DFT results

| Compound | Symmetry | Functional | Remark | Magnetic moment [Bohr magnetons per atom] | observed |
|---|---|---|---|---|---|
| V2CAs | No. 194 | r2SCAN+D3 | - | 0.00 | - |
| orthorhombic CuGeO3 | Pmma | r2SCAN+rVV10 | in its own antiferromagnetic order | 0.00 | - |
| hexavanadium tridecaoxide | No. 12 | DFT (LDA) | in its own antiferromagnetic order | 0.00 | - |
| α-scandium | - | B3LYP | - | 0.71 | - |
| Co3Al2Si3O12 | No. 230 | DFT (LDA) | in its own antiferromagnetic order | 0.00 | - |
| A15 Nb3Ir | - | vdW-DF-cx | - | 0.00 | - |
| kagome-staircase nickel orthovanadate | - | LAK | - | 0.15 | - |
| dioptase (CuSiO3·H2O) | - | revTPSS | in its own antiferromagnetic order | 0.00 | - |
| LiCrGe2O6 | No. 14 | SCAN | - | 0.30 | - |
| C15 LuFe2 | Fd-3m | LAK | - | 1.30 | saturation moment per atom = 0.99 μB (C15) |
| MoBr3 | Pmmn | optB88-vdW | in its own antiferromagnetic order | 0.00 | - |
| A15 V3Sn | - | r2SCAN0 | in its own antiferromagnetic order | 0.00 | - |
| Th3Si2 | No. 127 | SCAN | - | 0.00 | - |
| NaOsO3 | Pnma | DFT-PBE | in its own antiferromagnetic order | 0.00 | - |
| Pt2B | No. 194 | vdW-DF-cx | - | 0.00 | - |
| C15 ScCo2 | - | vdW-DF2 | - | 0.57 | - |
| orthorhombic samarium chromite | - | PBE+D3 | in its own antiferromagnetic order; 4f moments left out | 0.00 | - |
| K2EuSiSe5 | No. 14 | vdW-DF2 | in its own antiferromagnetic order | 0.00 | - |
| MnB4 | P21/c | AM05 | - | 0.00 | - |
| ZrAu2 | No. 139 | B3LYP | - | 0.01 | - |
| YFe3 | No. 166 | PBE+D3 | - | 1.27 | saturation moment per atom = 1.25 μB |
| rhombohedral samarium | - | r2SCAN+D4 | in its own antiferromagnetic order; 4f moments left out | 0.00 | - |
| KEuPSe4 | No. 11 | hybrid DFT (HSE06) | - | 1.00 | - |
| FeSb2O4 | No. 135 | optB86b-vdW | in its own antiferromagnetic order | 0.00 | - |
| Sr2(VO)3(SeO3)5 | Pnma | DFT (r2SCAN) | in its own antiferromagnetic order | 0.00 | - |
| C40 vanadium disilicide | No. 181 | MS2 | - | 0.00 | - |
| spinel CuRh2S4 | No. 227 | revPBE+D3 | - | 0.00 | - |
| EuIn2As2 | P63/mmc | BLYP | - | 1.39 | saturation moment per atom = 1.38 μB (single crystal, in a saturating field, 2 K, magnetization isotherm) |
| CsCl-type LuPd | - | DFT-PBE | - | 0.00 | - |
| Co3O4 | Fd-3m | optB88-vdW | in its own antiferromagnetic order | 0.00 | - |
| pyrite-type NiSe2 | Pa-3 | revTPSS | - | 0.00 | - |
| triuranium silicide | No. 140 | PBE+D3 | - | 0.00 | - |